Calculated properties

When TiCoNiZn (F-43m, no. 216) is calculated with DFT-r2SCAN, the length of lattice vector a is 5.780 Å, the mass per unit volume is 7.941 g/cm3, the mean NN distance is 2.503 Å and the shortest interatomic distance d_min is 2.503 Å.
We ran DFT-r2SCAN on MoZn3 (Pm-3m) and found that its length of lattice vector a is 3.826 Å.
Experimentally, CaFeO2Cl (C2/m) has a = 9.969, b = 3.811, c = 8.735 Å (single crystal, 295 K, single-crystal X-ray diffraction, on the paper's own axes). We ran DFT-r2SCAN on CaFeO2Cl (C2/m) (remark: not the ground state) and found that its length of lattice vector a is 10.06 Å, its unit-cell parameter b is 3.822 Å, its unit cell dimension c is 8.744 Å, its mass per unit volume is 3.323 g/cm3, its mean NN distance is 2.164 Å and its conventional-cell β is 103.7 degrees.
When In3AlSb4 (C2) is calculated with DFT-r2SCAN, the length of lattice vector a is 9.133 Å, the unit-cell parameter b is 12.91 Å and the unit cell dimension c is 4.568 Å.
We ran DFT-r2SCAN on Zr replacing Sr in SrY3Zn4 (P4/mmm, no. 123) (substitution level 1/4) and found that its length of lattice vector a is 5.094 Å, its unit cell dimension c is 7.177 Å, its mean dopant-site bond length (CN = 14) is 3.228 Å and its relative change in mean atomic volume is -2.858 %.
When Na replacing Ca (6-fold site) in Ca3Cu2 (P4/mbm, no. 127) (substitution level 1/18) is calculated with DFT-r2SCAN, the length of lattice vector a is 7.691 Å, the unit cell dimension c is 4.404 Å, the mean dopant-site bond length (CN = 6) is 3.232 Å and the relative change in mean atomic volume is -0.450 %.
We ran DFT-r2SCAN on I replacing Te (site 2 of 3) in Cd2Zn2SeTe3 (P3m1, no. 156) (substitution level 1/12) and found that its length of lattice vector a is 4.414 Å, its unit cell dimension c is 14.63 Å, its mean dopant-site bond length (CN = 4) is 2.997 Å and its relative change in mean atomic volume is 1.815 %.
We ran DFT-r2SCAN on TiNbV4 (F-43m, no. 216) and found that its length of lattice vector a is 7.095 Å.
We ran DFT-r2SCAN on Si2GeSn (I2_12_12_1, no. 24) and found that its length of lattice vector a is 5.763 Å, its unit-cell parameter b is 5.763 Å and its unit cell dimension c is 11.60 Å.
We ran DFT-PBEsol on TbIrSi3 (I4mm, no. 107) and found that its length of lattice vector a is 4.148 Å, its unit cell dimension c is 9.751 Å, its mass per unit volume is 8.619 g/cm3, its mean NN distance is 2.473 Å and its shortest interatomic distance d_min is 2.316 Å.
When Se replacing As (site 1 of 2) in In2Al2PAs3 (Amm2, no. 38) (substitution level 1/12) is calculated with DFT-r2SCAN, the length of lattice vector a is 4.105 Å, the unit-cell parameter b is 8.284 Å, the unit cell dimension c is 11.77 Å, the mean dopant-site bond length (CN = 4) is 2.650 Å and the relative change in mean atomic volume is 0.771 %.
When CsLiPbSe2 (C2/m, no. 12) is calculated with DFT-HSE06, the length of lattice vector a is 15.94 Å, the unit-cell parameter b is 4.496 Å, the unit cell dimension c is 9.947 Å, the mass per unit volume is 4.706 g/cm3, the mean NN distance is 2.835 Å and the conventional-cell β is 91.80 degrees.
We ran DFT-r2SCAN on Co replacing Si (6-fold site) in benitoite-type BaSi4O9 (substitution level 1/8) and found that its length of lattice vector a is 6.570 Å, its unit cell dimension c is 9.564 Å, its mean dopant-site bond length (CN = 6) is 1.929 Å and its relative change in mean atomic volume is 3.862 %.
We ran DFT-HSE06 on In3GaAl2As6 (Cm) and found that its length of lattice vector a is 13.80 Å, its unit-cell parameter b is 4.156 Å, its unit cell dimension c is 11.78 Å, its mass per unit volume is 4.992 g/cm3, its mean NN distance is 2.499 Å and its conventional-cell β is 115.3 degrees.
We ran DFT-r2SCAN on Nb2MoN3 (P-6m2, no. 187) and found that its length of lattice vector a is 2.949 Å and its unit cell dimension c is 16.65 Å.
When Se replacing O (next to 3 V) in CaV2O5 (P2_1/m, no. 11) (substitution level 1/20) is calculated with DFT-HSE06, the length of lattice vector a is 5.165 Å, the unit-cell parameter b is 3.558 Å, the unit cell dimension c is 11.72 Å, the mean dopant-site bond length (CN = 3) is 2.442 Å and the relative change in mean atomic volume is 6.575 %.
We ran DFT-r2SCAN on Ru replacing Fe in Mg2FeTaO6 (R3, no. 146) (substitution level 1/4) (remark: not the ground state) and found that its length of lattice vector a is 5.142 Å, its unit cell dimension c is 13.91 Å, its mean dopant-site bond length (CN = 3) is 2.041 Å and its relative change in mean atomic volume is 0.379 %.
When Cd2HgZnS4 (P-4m2, no. 115) is calculated with DFT-r2SCAN, the length of lattice vector a is 4.059 Å and the unit cell dimension c is 11.66 Å.
We ran DFT-r2SCAN on Ge substituting for Sn in SrSn2As2 (R-3m) (1 in 14) and found that its length of lattice vector a is 4.226 Å, its unit cell dimension c is 26.93 Å, its mean dopant-site bond length (CN = 3) is 2.644 Å and its relative change in mean atomic volume is -0.896 %.
We ran DFT-r2SCAN on Sr substituting for K (site 1 of 2) in K2PbZrSe4 (P2/m) (1 in 8) and found that its length of lattice vector a is 7.443 Å, its unit-cell parameter b is 4.153 Å, its unit cell dimension c is 7.770 Å, its mean dopant-site bond length (CN = 6) is 3.291 Å and its relative change in mean atomic volume is -1.537 %.
When Si replacing Ga (site 5 of 6) in In2Ga6P7As (R3m, no. 160) (substitution level 1/18) is calculated with DFT-r2SCAN, the length of lattice vector a is 3.962 Å, the unit cell dimension c is 77.35 Å, the mean dopant-site bond length (CN = 4) is 2.304 Å and the relative change in mean atomic volume is -0.042 %.
We ran DFT-r2SCAN on magnesium orthosilicate (Mg2SiO4) (Cmc2_1, no. 36) and found that its length of lattice vector a is 2.764 Å, its unit-cell parameter b is 9.376 Å and its unit cell dimension c is 9.365 Å.
When Al5PAsSb3 (R3m, no. 160) is calculated with DFT-r2SCAN, the length of lattice vector a is 4.197 Å and the unit cell dimension c is 51.56 Å.
When FeNi2O4 (Fd-3m, no. 227) is calculated with DFT-r2SCAN, the length of lattice vector a is 8.120 Å, the mass per unit volume is 5.886 g/cm3, the mean NN distance is 1.869 Å and the mean separation ⟨d⟩ between iron and its 4 closest neighbors is 1.818 Å.